DFT results

Within GGA-PBE, InGaAlN3 (Cm) (+3% uniaxial strain along [100]) is found to have a lattice constant a of 12.47 Å, a lattice constant b of 3.277 Å, a lattice constant c of 7.844 Å, a density of 5.445 g/cm³, a mean distance to the nearest neighbour of 1.978 Å and a shortest distance from Ga to its first shell of neighbours of 1.968 Å. Within GGA-PBE, KAlF4 (I-4m2) is found to have a lattice constant a of 7.315 Å, a density of 2.343 g/cm³, a mean distance to the nearest neighbour of 1.892 Å, a shortest distance from F to its first shell of neighbours of 1.705 Å and a longest distance from F to its first shell of neighbours of 1.705 Å. Within GGA-PBEsol, Pb2GeS3 (P-3m1) (-2.4% biaxial strain parallel to (0001)) is found to have a lattice constant a of 3.929 Å, a lattice constant c of 10.20 Å, a density of 7.102 g/cm³, a mean distance to the nearest neighbour of 2.799 Å, a shortest distance from Ge to its first shell of neighbours of 2.693 Å and a longest distance from Ge to its first shell of neighbours of 2.693 Å. Within GGA-PBEsol, CoNi4Cu5 (P-6m2) (+3% biaxial strain parallel to (0001)) is found to have a lattice constant a of 2.540 Å, a lattice constant c of 20.16 Å, a density of 9.018 g/cm³, a mean distance to the nearest neighbour of 2.490 Å, a shortest distance from Cu to its first shell of neighbours of 2.488 Å and a longest distance from Cu to its first shell of neighbours of 2.540 Å. NaBiH6 (R-3) (-1.5% biaxial strain in the (0001) plane) was studied in GGA-PBE (remark: doubtful), where its lattice constant a equals 5.008 Å. An atomically thin sheet of ordered HfS0.5SeTe0.5 was studied in GGA-PBEsol, where its lattice constant a equals 3.708 Å, its lattice constant b equals 6.435 Å, its mean distance to the nearest neighbour equals 2.619 Å, its height between the outermost atoms equals 3.462 Å, its shortest distance from Hf to its first shell of neighbours equals 2.517 Å and its longest distance from Hf to its first shell of neighbours equals 2.880 Å. Within GGA-PBE, Zr11VO24 (Pmm2) is found to have a lattice constant a of 7.262 Å, a lattice constant b of 10.75 Å, a lattice constant c of 5.282 Å, a density of 5.795 g/cm³ and a mean distance to the nearest neighbour of 2.032 Å. Mo2Rh (Fm-3m) (at 3 GPa) was studied in DFT-LDA, where its lattice constant a equals 5.862 Å, its density equals 9.719 g/cm³, its mean distance to the nearest neighbour equals 2.538 Å and its mean distance from the Rh site to its 8 nearest neighbours equals 2.538 Å. Within PBE+U, Cu2CoF5 (C2/c) is found to have a lattice constant a of 10.62 Å, a lattice constant b of 5.326 Å, a lattice constant c of 7.349 Å and a β of the conventional cell of 108.2 °. Within GGA-PBE, AgInOS (P3m1) (at 4 GPa) is found to have a lattice constant a of 3.699 Å, a lattice constant c of 6.459 Å, a density of 5.875 g/cm³, a mean distance to the nearest neighbour of 2.293 Å, a shortest distance from O to its first shell of neighbours of 2.192 Å and a longest distance from O to its first shell of neighbours of 2.369 Å. Al4NPSb2 (R3m) was studied in r2SCAN meta-GGA, where its lattice constant a equals 3.938 Å, its lattice constant c equals 39.28 Å, its density equals 3.743 g/cm³, its mean distance to the nearest neighbour equals 2.301 Å, its shortest distance from P to its first shell of neighbours equals 2.347 Å and its longest distance from P to its first shell of neighbours equals 2.417 Å. Within r2SCAN meta-GGA, ordered In0.75Ga0.25S (I422) (at 0.5 GPa) is found to have a lattice constant a of 7.676 Å, a lattice constant c of 6.558 Å, a density of 4.662 g/cm³, a mean distance to the nearest neighbour of 2.687 Å and a mean distance from the S site to its 2 nearest neighbours of 2.490 Å. SnSi2 (C2/m) was studied in GGA-PBE, where its lattice constant a equals 13.63 Å, its lattice constant b equals 4.132 Å, its lattice constant c equals 5.878 Å, its density equals 3.875 g/cm³, its mean distance to the nearest neighbour equals 2.444 Å and its β of the conventional cell equals 115.1 °. Within GGA-PBEsol, zinc-blende AlP (F-43m) (+2% biaxial strain in the (111) plane) is found to have a lattice constant a of 5.525 Å, a density of 2.284 g/cm³, a mean distance to the nearest neighbour of 2.372 Å, a shortest distance from Al to its first shell of neighbours of 2.372 Å, a longest distance from Al to its first shell of neighbours of 2.399 Å and a strain normal to the (111) plane of -1.089 %. Measurements on unstrained AlP (F-43m) find a = 5.46 Å (300 K). Measurements on unstrained AlP (zincblende, F-43m) find a density of 2.38 g/cm³. ordered In0.4Ga0.6As (R3m) (-2% biaxial strain parallel to (0001)) was studied in GGA-PBE, where its lattice constant a equals 4.110 Å, its lattice constant c equals 51.95 Å, its density equals 5.333 g/cm³, its mean distance to the nearest neighbour equals 2.522 Å, its shortest distance from In to its first shell of neighbours equals 2.592 Å and its longest distance from In to its first shell of neighbours equals 2.669 Å. ordered InGa0.5Al0.5O3 (P-6m2) (-2.25% biaxial strain parallel to (0001)) was studied in GGA-PBEsol, where its lattice constant a equals 3.215 Å, its lattice constant c equals 12.20 Å, its density equals 6.422 g/cm³, its mean distance to the nearest neighbour equals 1.952 Å, its shortest distance from Al to its first shell of neighbours equals 1.856 Å and its longest distance from Al to its first shell of neighbours equals 1.894 Å. Within DFT-LDA, SnSiGe2 (P3m1) (+3% uniaxial strain along [11-20]) is found to have a lattice constant a of 4.083 Å, a lattice constant c of 6.715 Å, a density of 4.908 g/cm³, a mean distance to the nearest neighbour of 2.457 Å, a shortest distance from Si to its first shell of neighbours of 2.403 Å and a longest distance from Si to its first shell of neighbours of 2.555 Å. Hf6ZrN7 (C2/m) (+2.4% biaxial strain parallel to (001)) was studied in r2SCAN meta-GGA, where its lattice constant a equals 10.87 Å, its lattice constant b equals 3.266 Å, its lattice constant c equals 9.476 Å, its density equals 12.52 g/cm³, its mean distance to the nearest neighbour equals 2.243 Å and its shortest distance from Hf to its first shell of neighbours equals 2.217 Å. Within GGA-PBE, NbVN2 (P-6m2) is found to have a lattice constant a of 2.866 Å, a lattice constant c of 5.534 Å, a density of 7.251 g/cm³ and a mean distance to the nearest neighbour of 2.130 Å. Zr6FeTe2 (P-62m) (+3% biaxial strain in the (0001) plane) was studied in GGA-PBE, where its lattice constant a equals 8.069 Å, its lattice constant c equals 3.524 Å, its density equals 7.174 g/cm³, its mean distance to the nearest neighbour equals 2.842 Å, its shortest distance from Fe to its first shell of neighbours equals 2.608 Å and its longest distance from Fe to its first shell of neighbours equals 2.608 Å. As measured, unstrained Zr6FeTe2 (P-62m) has a = 7.752, c = 3.626 Å (single crystal, single-crystal diffraction). Ta4Fe3Ni9 (P-6m2) was studied in GGA-PBE, where its lattice constant a equals 5.191 Å and its lattice constant c equals 8.420 Å. Within r2SCAN meta-GGA, Na9Sn4 (Cmcm) (+2% biaxial strain parallel to (001)) is found to have a lattice constant a of 5.496 Å, a lattice constant b of 9.530 Å, a lattice constant c of 28.82 Å, a density of 2.999 g/cm³, a mean distance to the nearest neighbour of 3.129 Å and a shortest distance from Na to its first shell of neighbours of 3.130 Å. Experiment gives Na9Sn4 (Cmcm) a = 5.42, b = 9.39, c = 29.62 Å (diffraction, on the paper's own axes). Within GGA-PBE, MoTiNiAl6 (P2) (at 7.5 GPa) is found to have a lattice constant a of 4.742 Å, a lattice constant b of 6.630 Å, a lattice constant c of 4.745 Å, a density of 4.649 g/cm³, a mean distance to the nearest neighbour of 2.558 Å and a mean distance from the Ni site to its 10 nearest neighbours of 2.660 Å. Within GGA-PBEsol, Cu2CdSnO4 (P-3m1) (at 20 GPa) is found to have a lattice constant a of 3.138 Å, a lattice constant c of 11.56 Å, a density of 7.109 g/cm³, a mean distance to the nearest neighbour of 1.843 Å, a shortest distance from Cu to its first shell of neighbours of 1.713 Å and a longest distance from Cu to its first shell of neighbours of 1.812 Å. HfSnS4 (Cmmm) was studied in GGA-PBE, where its lattice constant a equals 8.558 Å, its lattice constant b equals 8.712 Å, its lattice constant c equals 3.764 Å, its density equals 5.035 g/cm³, its mean distance to the nearest neighbour equals 2.523 Å and its shortest distance from Hf to its first shell of neighbours equals 2.513 Å. MgVOF3 (C2221) was studied in PBE+U, where its lattice constant a equals 5.550 Å, its lattice constant b equals 9.917 Å and its lattice constant c equals 5.585 Å. MgCu2SiO4 (P-3m1) was studied in GGA-PBE, where its lattice constant a equals 2.948 Å, its lattice constant c equals 11.67 Å, its density equals 4.601 g/cm³ and its mean distance to the nearest neighbour equals 1.857 Å. Within r2SCAN meta-GGA, KScPb2O6 (Amm2) (at 12 GPa) is found to have a lattice constant a of 8.234 Å, a lattice constant b of 5.739 Å, a lattice constant c of 5.859 Å, a density of 7.130 g/cm³, a mean distance to the nearest neighbour of 2.118 Å and a shortest distance from Pb to its first shell of neighbours of 2.052 Å. Within GGA-PBEsol, ScNi6C2Te2 (Pm) (+1.2% biaxial strain in the (100) plane) is found to have a lattice constant a of 6.396 Å, a lattice constant b of 3.643 Å, a lattice constant c of 7.119 Å, a density of 7.041 g/cm³, a mean distance to the nearest neighbour of 2.018 Å and a shortest distance from C to its first shell of neighbours of 1.803 Å. Within GGA-PBE, Co3InSnS2 (R-3m) (-1.5% biaxial strain parallel to (11-20)) is found to have a lattice constant a of 5.257 Å, a lattice constant c of 13.42 Å, a density of 7.271 g/cm³, a mean distance to the nearest neighbour of 2.302 Å, a shortest distance from Sn to its first shell of neighbours of 2.628 Å and a longest distance from Sn to its first shell of neighbours of 2.677 Å. Experimentally, unstrained Co3InSnS2 (rhombohedral, R-3m) has a = 5.319 Å. MgAl2SnO6 (R32) (at 4 GPa) was studied in r2SCAN meta-GGA, where its lattice constant a equals 5.062 Å, its lattice constant c equals 12.62 Å, its density equals 5.213 g/cm³, its mean distance to the nearest neighbour equals 1.896 Å, its shortest distance from Al to its first shell of neighbours equals 1.851 Å and its longest distance from Al to its first shell of neighbours equals 1.924 Å. Within GGA-PBE, orthorhombic Sr2Si (-0.75% biaxial strain parallel to (010)) is found to have a lattice constant a of 8.069 Å, a lattice constant b of 5.179 Å, a lattice constant c of 9.538 Å, a density of 3.388 g/cm³, a mean distance to the nearest neighbour of 3.190 Å and a shortest distance from Si to its first shell of neighbours of 3.166 Å. When Sr2Si (Pnma) is measured, a = 8.11, b = 5.15, c = 9.54 Å (diffraction, on the paper's own axes).